Crystal & Symmetry & System & expt. & Functional & Remark & Result \\
\hline
GeN2OTi & Cc & strained +0.75% in shear between [001] and [100] & - & GW (G₀W₀@PBE) & - & theoretical energy band gap 4.35 eV \\
Li2PdS2 & Immm & - & - & DFT-PBE & - & static dielectric constant κ 16.6 \\
2H-SiC & P63mc & started as wurtzite & SiC (phase not stated): bulk modulus = 220 GPa (approximate) & MEAM (force field) & - & bulk modulus B 229 GPa \\
CeOSe & F-43m & - & - & DFT-PBE & - & hole effective mass (harmonic mean over directions) 1.246 m₀ \\
HfSi4Ti3 & Pm & +2% biaxial strain parallel to (001) & - & SevenNet-0 (machine-learned potential) & - & volume 15.8 Å^3/atom \\
O6Pb2SnTi & Fm-3m & 1.5 GPa & - & DFT (r2SCAN) & - & me* 0.30 m₀ \\
GeSSe & P3m1 & - & - & PBE+D3(BJ) & without LO-TO splitting & ω_max(Γ) 350 1/cm \\
SrPbTi2O6 & P4/mmm & -1% biaxial strain in the (001) plane & - & DFT-PBE & - & volume 12.2 Å^3/atom \\
BaPbSn2O6 & P4/mmm & - & - & DFT (LDA) & doubtful: it includes the strain energy of another functional's geometry & formation energy -2.09 eV per atom \\
GaS & R-3m & - & GaS (3-layer polytype, R-3m): band gap = 2.55 eV (film, room-temperature photoluminescence) & r2SCAN+D3(BJ)-ATM & - & theoretical Eg (direct) 2.109 eV \\
BaInP2Rb & P-4m2 & - & - & DFT-PBEsol & - & lattice constant a 5.024 Å; unit cell dimension c 7.731 Å; mass per unit volume 3.400 g/cm3; mean nearest-neighbour (NN) spacing 3.042 Å \\
HfOS & P213 & - & - & PET-MAD-S 1.6 (machine-learned potential) & without LO-TO splitting & ω_max(Γ) 601 1/cm \\